DFT results

With PBE+D4, we obtain for NaBiO$_{2}$ (C2/c) (uniaxial strain ε = -1.5% along [001]) a volume of 15.3 A^3/atom. In experiments on unstrained NaBiO2 (C2/c), the volume is 15.60 Å³/atom (diffraction). Calculations on YGa3 (Pm-3m) with LDA+U yield a volume of 18.0 A^3/atom. Calculations on SnGeTe$_{2}$ (R$\bar{3}$m) ((11$\bar{2}$0) in-plane biaxial strain of -2%) with MACE-MPA-0 (machine-learned potential) yield a volume of 29.0 A^3/atom. With PBEsol, we obtain for AuScTe$_{2}$ (P$\bar{3}$m1) a volume of 24.8 A^3/atom. With PBEsol, we obtain for Pb4SnSe5 (I4/mmm) (-1.5% biaxial strain in the (001) plane) a volume of 27.2 A^3/atom. With PBE, we obtain for Cd$_{2}$HgS$_{3}$ (Imm2) a volume of 26.4 A^3/atom. Calculations on HfV$_{3}$Si$_{8}$ (Amm2) (uniaxial strain ε = -1.5% along [001]) with PET-OMat-S (machine-learned potential) yield a volume of 13.8 A^3/atom. With r2SCAN+rVV10, we obtain for WV$_{3}$SeTe$_{7}$ (Pm) ((001) in-plane biaxial strain of +1%) a volume of 24.5 A^3/atom. With PBE, we obtain for carborundum (SiC) (Imm2) a volume of 10.8 A^3/atom. When SiC (27-layer polytype, R3m) is measured, the volume is 10.34 Å³/atom (diffraction). With PBEsol, we obtain for Sn$_{6}$S$_{5}$Se (Amm2) (under an applied pressure of 1 GPa) a volume of 23.0 A^3/atom. Calculations on Pt$_{5}$SbPb (P4/mmm) with PBE yield a volume of 18.9 A^3/atom. Calculations on Ag2AlGaTe4 (I-4) with r2SCAN yield a volume of 30.7 A^3/atom. With PET-MAD-S 1.6 (machine-learned potential), we obtain for ZrHfTi$_{2}$Si$_{4}$ (Pmmm) a volume of 16.2 A^3/atom. Calculations on Mn2CoNiGe2 (P-6m2) (-0.5% biaxial strain in the (0001) plane) with PET-OMat-S (machine-learned potential) yield a volume of 12.3 A^3/atom. With LDA, we obtain for CSi$_{7}$ (P3m1) (under an applied pressure of 6 GPa) a volume of 16.4 A^3/atom. With LDA+U, we obtain for BiMn$_{2}$ScO$_{6}$ (R3) a volume of 11.3 A^3/atom. With SevenNet-l3i5 (machine-learned potential), we obtain for WMoO6 (Cmm2) a volume of 14.6 A^3/atom. With r2SCAN, we obtain for Ba2BiSbO6 (Fm-3m) (+2.4% biaxial strain in the (001) plane) a volume of 16.4 A^3/atom. Experiment gives unstrained Ba2BiSbO6 (Fm-3m) a volume of 15.79 Å³/atom (diffraction). Calculations on Na3LiGe4 (Pnma) with PET-OMat-S+D3(BJ) (machine-learned potential) yield a volume of 22.4 A^3/atom. Calculations on InGa$_{3}$Se$_{3}$S (P3m1) ((0001) in-plane biaxial strain of -1%) with r2SCAN+D3(BJ) yield a volume of 24.6 A^3/atom. With GFN1-xTB (tight binding), we obtain for gallium monophosphide (GaP) a volume of 22.5 A^3/atom. In experiments on GaP (F-43m), the volume is 20.24 Å³/atom (diffraction). Calculations on HfSnO$_{4}$ (P2/c) with MACE-MPA-0 (machine-learned potential) yield a volume of 12.4 A^3/atom. With PET-OMAD-S (machine-learned potential), we obtain for β-gallia ((100) in-plane biaxial strain of +1%) a volume of 10.7 A^3/atom. When unstrained Ga2O3 (C2/m) is measured, the volume is 10.44 Å³/atom (273 K, diffraction). With PET-OMAD-S+D3(BJ) (machine-learned potential), we obtain for CuAlI$_{4}$ (P2/m) (under an applied pressure of 1.5 GPa) a volume of 26.4 A^3/atom. With PET-MAD-S 1.6 (machine-learned potential), we obtain for trigonal elemental selenium (P3$_{1}$21) a volume of 31.2 A^3/atom. As measured, it has a volume of 27.26 Å³/atom (diffraction). Calculations on Ca$_{3}$Pb (Pm$\bar{3}$m) (uniaxial strain ε = +1.6% along [001]) with PET-OMAD-S (machine-learned potential) yield a volume of 31.5 A^3/atom. Calculations on In$_{2}$AsAlN$_{4}$ (I$\bar{4}$2m) with PBE yield a volume of 14.4 A^3/atom. With PBEsol, we obtain for Sn$_{5}$S$_{2}$Se$_{3}$ (C2/m) a volume of 25.3 A^3/atom. With MACE-MPA-0 (machine-learned potential), we obtain for Mg2LaTaO6 (R-3) (+1% biaxial strain in the (0001) plane) a volume of 13.4 A^3/atom. With PBEsol, we obtain for thortveitite-type lutetium disilicate ((010) in-plane biaxial strain of +2%) a volume of 12.8 A^3/atom. Experimentally, unstrained Lu2Si2O7 (C2/m) has a volume of 12.51 Å³/atom (293 K, diffraction). With MACE-MPA-0+D3(BJ) (machine-learned potential), we obtain for α-quartz GeO2 (P3221) a volume of 13.8 A^3/atom. Experimentally, GeO2 (P3221) has a volume of 13.54 Å³/atom (298 K, diffraction). With PBEsol, we obtain for Ca$_{3}$Ag$_{3}$AsP$_{2}$ (P$\bar{6}$2c) a volume of 19.6 A^3/atom.